{"formula": "rhombohedral SbGaSe2Te", "sg": "#160", "case": "8 GPa", "xc": "r2SCAN+D3(BJ)", "atomic volume [Å3/atom]": 22.5}
{"formula": "MnNi5Ga6", "sg": "Immm", "xc": "DFT (r2SCAN)", "remark": "not the ground state; doubtful: it relaxed to a cell whose proportions differ from the given one's by over 8%", "magnetic moment [μB per atom]": 0.30}
{"formula": "monoclinic ZrTiO4", "sg": "#12", "case": "-1.5% strain applied along the [001] axis", "xc": "hybrid DFT (HSE06)", "theoretical smallest direct gap [eV]": 4.927, "median energy of optical transitions [eV]": 8.832, "expt.": "unstrained ZrTiO4 (alloy, Pbcn): band gap 3.65 eV (diffuse reflectance at room temperature)"}
{"formula": "CrRuP", "sg": "Pnma", "case": "+2.4% biaxial strain in the (001) plane, other dimensions held", "xc": "DFT (r2SCAN)", "highest spin magnetic moment among all atomic sites [μB]": 3.409, "avg. in-plane stress (+ = tension) [GPa]": 8.688}
{"formula": "orthorhombic Al4Ni2IrCu", "sg": "#25", "xc": "MACE-MPA-0 (machine-learned potential)", "E_form [eV/atom]": -0.62}
{"formula": "MgSc2Fe", "sg": "P4/mmm", "case": "+1% biaxial strain in the (001) plane", "xc": "SevenNet-0 (machine-learned potential)", "remark": "without LO-TO splitting", "highest optical phonon frequency at Γ [cm⁻¹]": 196}
{"formula": "tetragonal NiCo5Fe2", "sg": "#139", "xc": "BEEF-vdW", "magnetic moment [μB per atom]": 1.76}
{"formula": "triclinic Sn3Mg4GeAs8", "sg": "#1", "xc": "DFT (r2SCAN)", "density ρ [g/cc]": 4.342, "average nearest-neighbor distance [Å]": 2.552, "cell parameter a [Å]": 6.929, "cell parameter along the b axis [Å]": 7.279, "cell length c [Å]": 8.534, "average distance from the As site to its 4 nearest neighbors [Å]": 2.597}